First-principles data

We ran Boltzmann equation in r2SCAN on Zn3BeTe4 (space group I-42m, tetragonal) (temperature: 300) and found that its mean lattice thermal conductivity in r2SCAN at 300 K is 14.54 W/(m K), its lattice thermal conductivity in its worst direction at 300 K by the Boltzmann equation in r2SCAN is 13.65 W/(m K), its ratio of the best direction's lattice thermal conductivity to the worst's at 300 K by the Boltzmann equation in r2SCAN is 1.10, its mean width of the phonons, as a share of their frequency, at 300 K by the Boltzmann equation in r2SCAN is 0.67 % and its share of the lattice thermal conductivity that is tunnelling between modes at 300 K by the Boltzmann equation in r2SCAN is 0.64 %.

When potassium indium tungstate (space group P-3m1, trigonal) is calculated with r2SCAN, the density is 5.05 g/cm³, the energy above competing phases is 34 meV/atom and the cohesive energy is 5.74 eV/atom.

We ran HSE06 on hexagonal YGaO3 (space group P63cm) and found that its theoretical least direct gap is 4.77 eV, its theoretical band gap with spin-orbit coupling is 4.75 eV, its density is 5.60 g/cm³ and its energy above competing phases is 34 meV/atom.

When Na3Ba2Cu2 (space group Cmmm, orthorhombic) is calculated with r2SCAN, the resistivity at 300 K of a square wire 8 nm wide in r2SCAN, with any correction for spin-orbit coupling is 54.0 μΩ cm, the Drude lifetime of the electrons at 300 K in r2SCAN, with any correction for spin-orbit coupling is 12.8 fs, the phonon-limited resistivity at 77 K by Ziman's formula in r2SCAN, with any correction for spin-orbit coupling is 9.82 μΩ cm, the plasma energy in r2SCAN, with any correction for spin-orbit coupling is 2.94 eV, the rise of the phonon-limited resistivity with temperature at 300 K in r2SCAN, with any correction for spin-orbit coupling is 0.341 % per K and the ratio of the highest to the lowest resistivity by direction is 1.29.

We ran r2SCAN on alpha-BiBO (space group C2, monoclinic) and found that its formation energy is -2.3 eV/atom.

We ran r2SCAN+rVV10 on potassium tritelluride (space group Cmc21, orthorhombic) and found that its volume is 37 Å³/atom. Measurements on K2Te3 (Pnma) find a volume of 37.70 Å³/atom (diffraction).

When Ca2CdP2 (space group Cmc21, orthorhombic) is calculated with PBEsol, with HSE06's band energies (remark: not converged), the electron mobility from full matrix elements, along the best axis is 210 cm²/(V s), the momentum relaxation time of holes is 26 fs, the weighted hole mobility, the mobility times the density-of-states mass to the power 3/2 is 43 cm²/(V s) and the ambipolar mobility is 94 cm²/(V s).

When Ba2In2Bi3 (space group C2/m) is calculated with r2SCAN, the formation energy is -0.7 eV/atom.

When Pr3SbO3 (space group C2/m, monoclinic) is calculated with BSE on r2SCAN, the linear dichroism of the O K edge is 2.55 Mb and the depth of the O K edge's first peak under the conduction band by the Bethe-Salpeter equation is 0.5 eV.

When Ag3AuTe2 (space group I4132, cubic) is calculated with r2SCAN, the density is 8.98 g/cm³, the energy above competing phases is 1 meV/atom and the cohesive energy is 2.86 eV/atom. When it is measured, the density is 9.13 g/cm³ (petzite).

We ran r2SCAN on ordered PbTe0.5S0.5 (space group R-3m, rhombohedral) and found that its volume is 31 Å³/atom.

We ran HSE06 on BaSrZnWO6 (space group F-43m) and found that its volume is 13 Å³/atom.